## BiNbO4 (space group I4_1/amd, #141)
GGA-PBEsol results
static dielectric constant: 88.1
expt.: BiNbO4 (phase not stated): static permittivity = 43 (ceramic, at microwave frequency, Nb may be partly substituted by V)

## HfTiSiGeO8 (space group I-4m2, #119)
GGA-PBE results
static dielectric constant: 25.9

## B2 CsBr
GGA-PBEsol results
static dielectric constant: 7.9
expt.: static permittivity = 6.38 (4.2 K)

## Lu2O3 (space group R-3c, #167)
GGA-PBEsol results
static dielectric constant: 15.2
expt.: Lu2O3 (Ia-3): static permittivity = 12.5 (polycrystal, 298 K)

## Zr2TiSiO8 (space group I-4m2)
GGA-PBE results
static dielectric constant: 18.6

## CaMgTe2 (space group P3m1, #156)
GGA-PBEsol results
static dielectric constant: 7.5

## rock-salt CsH (space group Fm-3m)
GGA-PBEsol results
static dielectric constant: 9.7

## Mg3ZnCd2S3Se3 (space group P31m)
GGA-PBEsol results
static dielectric constant: 8.5

## Zr2AsP3S12 (space group Pm, #6)
GGA-PBE results
static dielectric constant: 10.2

## Mg2CdZnO4 (space group P3m1)
GGA-PBEsol results
remark: doubtful
static dielectric constant: 8.1

## BaCa3F4Cl4 (space group I4mm, #107)
GGA-PBE results
static dielectric constant: 19.5

## Sn5ZnO6 (space group Pm)
PBE+D3(BJ) results
static dielectric constant: 17.5